{"compound": "ZB indium(III) phosphide", "method": "DFT-r2SCAN", "GH [GPa]": 34.85, "Hill Young's modulus EH [GPa]": 87.94, "c11 [GPa]": 91.40, "c12 [GPa]": 46.55, "c44 [GPa]": 46.83, "experiment": "shear modulus = 36.5 GPa (zincblende, isotropic polycrystal average), Young's modulus = 89 GPa, C11 = 102.2 GPa (zinc blende, 300 K), C12 = 57.6 GPa (cubic ZnS structure), C44 = 45.6 GPa (zincblende, 300 K)"}
{"compound": "Ca3TiCBi2", "space_group": "P-6m2", "method": "SevenNet-l3i5 (machine-learned potential)", "GH [GPa]": 17.57, "Hill Young's modulus EH [GPa]": 48.06, "c11 [GPa]": 78.95, "c12 [GPa]": 59.00, "c13 [GPa]": 39.20, "c33 [GPa]": 112.3}
{"compound": "Li2TlAl", "space_group": "Fm-3m", "method": "PET-MAD-S 1.6 (machine-learned potential)", "GH [GPa]": 23.25, "Hill Young's modulus EH [GPa]": 57.30, "c11 [GPa]": 43.96, "c12 [GPa]": 31.49, "c44 [GPa]": 51.38, "Poisson's ratio (Voigt–Reuss–Hill average)": 0.232}
{"compound": "Ti3AlGe", "space_group": "Pm-3m", "method": "PET-MAD-S 1.6 (machine-learned potential)", "GH [GPa]": 28.83, "Hill Young's modulus EH [GPa]": 78.41, "c11 [GPa]": 254.5, "c12 [GPa]": 12.58, "c44 [GPa]": 4.17, "Poisson's ratio (Voigt–Reuss–Hill average)": 0.360}
{"compound": "SnSi5C6", "space_group": "P3m1", "method": "MACE-MPA-0 (machine-learned potential)", "GH [GPa]": 132.7, "Hill Young's modulus EH [GPa]": 325.6, "c11 [GPa]": 390.4, "c12 [GPa]": 115.1, "c13 [GPa]": 78.78, "c33 [GPa]": 461.4}
{"compound": "K2Hg3Si2S8", "space_group": "C2", "method": "PET-OMat-S (machine-learned potential)", "GH [GPa]": 8.12, "Hill Young's modulus EH [GPa]": 21.00, "Poisson's ratio (Voigt–Reuss–Hill average)": 0.293, "polycrystalline longitudinal sound velocity [km/s]": 2.617, "polycrystalline shear wave velocity [km/s]": 1.415, "θD from elastic constants [K]": 156.5}
{"compound": "zinc-blende ZnSe", "space_group": "F-43m", "method": "PBE+D3(BJ)", "GH [GPa]": 27.34, "Hill Young's modulus EH [GPa]": 71.64, "c11 [GPa]": 85.06, "c12 [GPa]": 51.76, "c44 [GPa]": 38.12, "experiment": "shear modulus = 29.1 GPa, Young's modulus = 69 GPa, C11 = 82.6 GPa (cubic), C12 = 48.8 GPa (cubic, 293 K), C44 = 44.1 GPa (cubic ZnS structure)"}
{"compound": "GaSc3O6", "space_group": "R-3", "method": "DFT-PBE", "GH [GPa]": 73.45, "Hill Young's modulus EH [GPa]": 187.7, "c11 [GPa]": 290.9, "c12 [GPa]": 130.0, "c13 [GPa]": 68.86}
{"compound": "Cd5Mg3S7Se", "space_group": "R3m", "method": "PET-MAD-S 1.6 (machine-learned potential)", "GH [GPa]": 16.41, "Hill Young's modulus EH [GPa]": 44.99, "c11 [GPa]": 84.85, "c12 [GPa]": 46.57, "c13 [GPa]": 41.65, "c33 [GPa]": 93.81}
{"compound": "ZnInGaTe4", "space_group": "C2", "method": "PET-OMat-S (machine-learned potential)", "GH [GPa]": 16.14, "Hill Young's modulus EH [GPa]": 40.38, "Poisson's ratio (Voigt–Reuss–Hill average)": 0.251, "polycrystalline longitudinal sound velocity [km/s]": 2.996, "polycrystalline shear wave velocity [km/s]": 1.727, "θD from elastic constants [K]": 177.4}
{"compound": "WO2Te", "space_group": "P4/mmm", "method": "PET-OMat-S (machine-learned potential)", "GH [GPa]": 55.66, "Hill Young's modulus EH [GPa]": 139.3, "c11 [GPa]": 413.8, "c12 [GPa]": 42.04, "c13 [GPa]": 19.34, "c33 [GPa]": 82.29}
{"compound": "CdI2-type hafnium disulphide", "method": "PBE+D3(BJ)", "GH [GPa]": 29.02, "Hill Young's modulus EH [GPa]": 70.20, "c11 [GPa]": 147.1, "c12 [GPa]": 27.28, "c13 [GPa]": 8.43}
{"compound": "Cu", "space_group": "Fm-3m", "method": "GFN1-xTB (tight binding)", "GH [GPa]": 19.02, "Hill Young's modulus EH [GPa]": 52.44, "c11 [GPa]": 87.63, "c12 [GPa]": 64.15, "c44 [GPa]": 26.28, "Poisson's ratio (Voigt–Reuss–Hill average)": 0.379, "experiment": "shear modulus = 47 GPa (298 K), Young's modulus = 124 GPa (bulk), C11 = 170 GPa (fcc, single crystal, listed beside 0 K calculations), C12 = 122.1 GPa (single crystal, 298 K), C44 = 75 GPa (single crystal, 300 K), Poisson's ratio = 0.33 (fcc, approximate)"}
{"compound": "Sr2VTaO6", "space_group": "P4/mmm", "method": "PET-OMat-S (machine-learned potential)", "GH [GPa]": 77.48, "Hill Young's modulus EH [GPa]": 198.9, "c11 [GPa]": 259.8, "c12 [GPa]": 106.0, "c13 [GPa]": 80.71, "c33 [GPa]": 327.0}
{"compound": "HfZrVN3", "space_group": "I4mm", "method": "MACE-MPA-0 (machine-learned potential)", "GH [GPa]": 111.3, "Hill Young's modulus EH [GPa]": 290.8, "c11 [GPa]": 414.9, "c12 [GPa]": 173.5, "c13 [GPa]": 164.7, "c33 [GPa]": 412.9}
{"compound": "SnC3", "space_group": "P-4m2", "method": "DFT-PBE", "GH [GPa]": 125.7, "Hill Young's modulus EH [GPa]": 310.9, "c11 [GPa]": 386.3, "c12 [GPa]": 46.74, "c13 [GPa]": 115.0}
{"compound": "Li4MoCrO8", "space_group": "Amm2", "method": "MACE-MPA-0 (machine-learned potential)", "GH [GPa]": 16.40, "Hill Young's modulus EH [GPa]": 44.23, "Poisson's ratio (Voigt–Reuss–Hill average)": 0.348, "polycrystalline longitudinal sound velocity [km/s]": 4.831, "polycrystalline shear wave velocity [km/s]": 2.330, "θD from elastic constants [K]": 341.3}
{"compound": "rock-salt YN", "space_group": "Fm-3m", "method": "DFT-PBEsol", "GH [GPa]": 128.9, "Hill Young's modulus EH [GPa]": 309.0, "c11 [GPa]": 348.5, "c12 [GPa]": 82.29, "c44 [GPa]": 126.1, "Poisson's ratio (Voigt–Reuss–Hill average)": 0.199}
{"compound": "KNaAl2Te4", "space_group": "I422", "method": "rev-vdW-DF2", "GH [GPa]": 13.96, "Hill Young's modulus EH [GPa]": 34.95, "c11 [GPa]": 33.83, "c12 [GPa]": 18.62, "c13 [GPa]": 10.34}
{"compound": "cubic BTO", "space_group": "Pm-3m", "system": "under 4 GPa, starting from the orthorhombic Imma phase", "method": "DFT (LDA)", "GH [GPa]": 137.9, "Hill Young's modulus EH [GPa]": 340.9, "c11 [GPa]": 389.6, "c12 [GPa]": 128.6, "c44 [GPa]": 143.0, "relative enthalpy ΔH vs. the Pm-3m polymorph [meV atom⁻¹]": -0.06, "experiment": "BaTiO3 (P4mm) at ambient pressure: shear modulus = 37 GPa (298 K); BaTiO3 (cubic, Pm-3m) at ambient pressure: Young's modulus = 120 GPa (ceramic, above Tc), C11 = 214 GPa, C12 = 140 GPa, C44 = 108 GPa (single crystal, paraelectric phase)"}
{"compound": "vacancy-ordered double perovskite cesium tin(IV) bromide", "method": "DFT (LDA)", "GH [GPa]": 10.27, "Hill Young's modulus EH [GPa]": 26.49, "c11 [GPa]": 29.80, "c12 [GPa]": 16.64, "c44 [GPa]": 13.84}
{"compound": "RuCoNiAl6", "space_group": "P3m1", "method": "SevenNet-l3i5 (machine-learned potential)", "GH [GPa]": 18.93, "Hill Young's modulus EH [GPa]": 53.49, "c11 [GPa]": 121.8, "c12 [GPa]": 85.12, "c13 [GPa]": 90.54, "c33 [GPa]": 149.4}
{"compound": "YLuO3", "space_group": "R32", "method": "MACE-MPA-0+D3(BJ) (machine-learned potential)", "GH [GPa]": 69.56, "Hill Young's modulus EH [GPa]": 180.6, "c11 [GPa]": 270.5, "c12 [GPa]": 134.6, "c13 [GPa]": 93.03, "c33 [GPa]": 193.9}
{"compound": "InBi", "space_group": "F-43m", "method": "DFT (LDA)", "GH [GPa]": 15.79, "Hill Young's modulus EH [GPa]": 41.86, "relative energy E_rel (reference: P4/nmm structure) [meV atom⁻¹]": 39.85, "Poisson's ratio (Voigt–Reuss–Hill average)": 0.326, "polycrystalline longitudinal sound velocity [km/s]": 2.907, "polycrystalline shear wave velocity [km/s]": 1.478}
{"compound": "GaAlP2", "space_group": "Pmn2_1", "method": "MACE-MPA-0+D3(BJ) (machine-learned potential)", "GH [GPa]": 41.76, "Hill Young's modulus EH [GPa]": 108.9, "Poisson's ratio (Voigt–Reuss–Hill average)": 0.304, "hardness (Vickers, empirical estimate) [GPa]": 6.306, "polycrystalline longitudinal sound velocity [km/s]": 6.744, "polycrystalline shear wave velocity [km/s]": 3.581}
{"compound": "Y6GaAlN8", "space_group": "P3m1", "method": "MACE-MPA-0 (machine-learned potential)", "GH [GPa]": 35.72, "Hill Young's modulus EH [GPa]": 95.65, "c11 [GPa]": 148.6, "c12 [GPa]": 101.6, "c13 [GPa]": 82.82, "c33 [GPa]": 99.21}
{"compound": "4H-SiC", "space_group": "P63mc", "system": "started as P63mc", "method": "DFT-PBE", "GH [GPa]": 185.3, "Hill Young's modulus EH [GPa]": 431.1, "relative energy E_rel (reference: Imm2 structure) [meV atom⁻¹]": -365.9, "experiment": "Young's modulus = 480 GPa (4H, single crystal, 298 K, p-type layer, doubly-clamped beams, resonant beam frequency); SiC (phase not stated): shear modulus = 192 GPa"}
{"compound": "WFe2B3", "space_group": "C2/m", "method": "SevenNet-l3i5 (machine-learned potential)", "GH [GPa]": 112.8, "Hill Young's modulus EH [GPa]": 299.0, "E − E(Amm2 ordering) [meV atom⁻¹]": 23.39}
{"compound": "Cd2ZnS3", "space_group": "P3m1", "system": "on the lattice of Cd2ZnSe3", "method": "MACE-MPA-0 (machine-learned potential)", "GH [GPa]": 16.29, "Hill Young's modulus EH [GPa]": 40.30, "c11 [GPa]": 47.75, "c12 [GPa]": 18.03, "c13 [GPa]": 8.49, "c33 [GPa]": 64.70}
{"compound": "B2 nickel monoaluminide", "system": "fixed IrAl cell", "method": "CHGNet 0.3.0 (machine-learned potential)", "GH [GPa]": 28.26, "Hill Young's modulus EH [GPa]": 76.52, "c11 [GPa]": 112.0, "c12 [GPa]": 74.87, "c44 [GPa]": 37.46, "Poisson's ratio (Voigt–Reuss–Hill average)": 0.354, "experiment": "unstrained NiAl (Pm-3m): shear modulus = 71.5 GPa (polycrystal, 295 K); unstrained NiAl (B2, Pm-3m): Young's modulus = 206 GPa, C44 = 112 GPa (single crystal, 298 K); unstrained NiAl (Pm-3m): C11 = 199 GPa, C12 = 135.4 GPa (single crystal), Poisson's ratio = 0.318 (ultrasonic pulse-echo)"}
{"compound": "BaPbF4", "space_group": "R-3m", "method": "SevenNet-l3i5 (machine-learned potential)", "GH [GPa]": 23.85, "Hill Young's modulus EH [GPa]": 63.43, "c11 [GPa]": 92.35, "c12 [GPa]": 47.68, "c13 [GPa]": 46.16, "c33 [GPa]": 93.18}
{"compound": "1T-hafnium diselenide", "method": "MACE-MPA-0+D3(BJ) (machine-learned potential)", "GH [GPa]": 25.80, "Hill Young's modulus EH [GPa]": 60.50, "c11 [GPa]": 113.8, "c12 [GPa]": 13.48, "c13 [GPa]": 5.66, "c33 [GPa]": 38.24}